Calculations on a neutral H interstitial in TiHfCN [P4/mmm] (32-atom cell, from the pure elements) with PET-OMAD-S (machine-learned potential) yield a defect formation energy of 1.23 eV.
Calculations on Sb₂SeTe₂ [R3m] with PBE+D3(BJ) yield a volume of 29.4 Å³/atom. Measurements on Sb2SeTe2 (R-3m) find a volume of 30.32 Å³/atom (302 K, diffraction).
With HSE06@PBE, we obtain for GeSiO₄(0 1 0) surface [Cmmm] (12.3-Å-thick slab) a calculated smallest direct gap of 4.238 eV.
Calculations on an ultrathin sheet of In₂AlGaSe₄ with PBEsol+D3(BJ) yield an energy of formation of -0.28 eV/atom.
Calculations on the (10-10) surface of Al6C3SeS2 [P31m] (15.5 Å film) with DFT-PBE yield an ionization energy of 4.67 eV.
Calculations on neutral Li at an interstitial site (Liᵢ) in alpha-quartz SiO₂ (supercell size: 27 atoms) with DFT-PBEsol yield a largest shift of a host atom of 0.180 Å.
With DFT-PBE, we obtain for a neutral As-on-P antisite in CuPt-ordered In2PAs [R3m] (28-atom cell, from the pure elements) a defect formation energy of 0.00 eV.
With DFT-PBEsol, we obtain for CsSi(0 0 1) surface [Cmcm] (7.8-Å-thick slab) a surface energy of 0.36 J/m2.